Simulation summary

compound & space group & case & theory & remark & result & experiment \\
\hline
La$_{6}$Zr$_{3}$O$_{2}$ & I4/mmm & - & DFT (PBEsol) & - & formation enthalpy -0.59 eV atom⁻¹ & - \\
CuCd2GaTe4 & I-4 & - & DFT (PBEsol) & - & m$_{e}$* 0.03 m_e & - \\
InGa5P6 & P-4m2 & on the lattice of InGa5As6 & hybrid DFT (HSE06) & - & calculated smallest valence-to-conduction band gap at the same k-point 1.490 eV & - \\
Ge$_{3}$In$_{2}$S$_{6}$ & R3m & on the lattice of Ge3Bi2S6 & rVV10 & without LO-TO splitting & ω$_{max}$(Γ) 283 cm⁻¹ & - \\
BaSr$_{2}$Cu$_{6}$Al$_{3}$ & C2/m & - & DFT (r2SCAN) & doubtful: the k-mesh, or the interpolation on it, may be too coarse & near-Fermi-level density of states (DOS, window half-width ≈ 0.4 eV) 0.519 states/eV per atom & - \\
AuCd$_{2}$GaO$_{4}$ & I$\bar{4}$2m & - & DFT (PBEsol) & - & formation enthalpy -0.95 eV atom⁻¹ & - \\
LaGaAl & C2/m & - & DFT (PBEsol) & without LO-TO splitting & ω$_{max}$(Γ) 292 cm⁻¹ & - \\
ScNi2Ge2 & I4/mmm & - & SevenNet-0 (machine-learned potential) & - & volume 15.1 Å³/atom & - \\
PtZn$_{2}$Ga & P6$_{3}$/mmc & - & hybrid DFT (HSE06) & - & calculated E$_{gap}$ 0.00 eV & - \\
IrPTe & P2$_{1}$3 & - & DFT-LDA & - & elastic constant C$_{44}$ 94.64 GPa; ν (Hill average) 0.251; polycrystalline longitudinal sound velocity 5.612 km s⁻¹; transverse wave speed c$_{T}$ in a polycrystalline solid 3.234 km s⁻¹; Debye temperature (elastic) 407.4 K & - \\
manganese disilicide & I4/mcm & - & BLYP+SOC & - & near-Fermi-level density of states (DOS, window half-width ≈ 0.2 eV) 0.598 states/eV per atom & - \\
CoRuF6 & R-3 & at 3 GPa & DFT (PBEsol) & - & near-Fermi-level density of states (DOS, window half-width ≈ 0.2 eV) 0.787 states/eV per atom; spin polarisation of the electronic states near the Fermi level -99.53 %; largest on-site spin moment 2.711 μ_B & - \\
W2AlC & Cm & - & HSEsol & - & calculated E$_{gap}$ 0.00 eV & - \\
MgIn$_{3}$ & Fmmm & - & HSE12s & - & volume 24.8 Å³/atom & - \\
La$_{6}$CoO$_{12}$ & R$\bar{3}$ & - & SevenNet-l3i5 (machine-learned potential) & - & lowest Γ-point phonon frequency excluding acoustic modes (imaginary reported as negative) -206.2 cm⁻¹ & - \\
chromium monoboride & Cmcm & - & DFT (PBEsol) & without LO-TO splitting & ω$_{max}$(Γ) 838 cm⁻¹ & - \\
TaNbCuAl3 & R3m & -2% uniaxial strain along [1-100] & DFT (r2SCAN) & - & lowest Γ-point phonon frequency excluding acoustic modes (imaginary reported as negative) 129.2 cm⁻¹ & - \\
CsRbS & P63/mmc & - & DFT (PBEsol) & - & elastic constant C$_{33}$ 19.10 GPa; elastic constant C$_{44}$ 13.66 GPa; ν (Hill average) 0.261; polycrystalline longitudinal sound velocity 2.821 km s⁻¹; transverse wave speed c$_{T}$ in a polycrystalline solid 1.604 km s⁻¹; Debye temperature (elastic) 164.0 K & - \\
Ba$_{3}$SrPd$_{4}$Ag$_{2}$ & C2 & - & PET-OMAD-S (machine-learned potential) & - & volume 25.1 Å³/atom & - \\
ZrTaSi & I4/mmm & - & PET-MAD-S 1.6 (machine-learned potential) & - & lowest Γ-point phonon frequency excluding acoustic modes (imaginary reported as negative) 132.4 cm⁻¹ & - \\
Cd$_{2}$Be$_{4}$S$_{3}$Se$_{3}$ & P3m1 & - & vdW-DF3-opt2 & - & calculated E$_{gap}$ 1.89 eV & - \\
LaAu2Zn2 & I4/mmm & - & r²SCAN-L & - & calculated E$_{gap}$ 0.00 eV & - \\
TaNbRu$_{3}$ & Cmcm & - & optB88-vdW & - & near-Fermi-level density of states (DOS, window half-width ≈ 0.4 eV) 0.752 states/eV per atom & - \\
MgCdSi$_{2}$P$_{4}$ & I$\bar{4}$ & - & DFT (r2SCAN) & without LO-TO splitting & ω$_{max}$(Γ) 479 cm⁻¹ & - \\
Mo$_{2}$Al$_{3}$ & P4/m & - & MS-B86bl & - & near-Fermi-level density of states (DOS, window half-width ≈ 0.2 eV) 0.610 states/eV per atom & - \\
SrCa$_{2}$SSe$_{2}$ & Immm & -1.2% biaxial strain in the (001) plane & GW (G0W0 from r²SCAN) & - & calculated E$_{gap}$ 3.69 eV & - \\
CsAuCuTe$_{2}$ & Cmme & - & DFT (r2SCAN) & without LO-TO splitting & ω$_{max}$(Γ) 193 cm⁻¹ & - \\
antiperovskite Ca$_{3}$SnO & - & +0.75% biaxial strain in the (110) plane & optPBE-vdW & - & volume 22.9 Å³/atom & unstrained Ca3SnO (Pm-3m): volume 22.59 Å³/atom (diffraction) \\
TiW$_{2}$TaSi$_{4}$ & Pmm2 & - & PET-OMat-S (machine-learned potential) & - & volume 15.3 Å³/atom & - \\
ordered Mg$_{0.5}$Hg$_{0.5}$S & R$\bar{3}$m & +0.5% biaxial strain in the (0001) plane & PET-OMAD-S+D3(BJ) (machine-learned potential) & - & volume 22.8 Å³/atom & - \\
CuAgSn & P4/nmm & - & PET-OMat-S (machine-learned potential) & - & volume 20.2 Å³/atom & - \\
MgYNi2Si2 & P-3m1 & - & PET-OMat-S (machine-learned potential) & - & lowest Γ-point phonon frequency excluding acoustic modes (imaginary reported as negative) 115.3 cm⁻¹ & - \\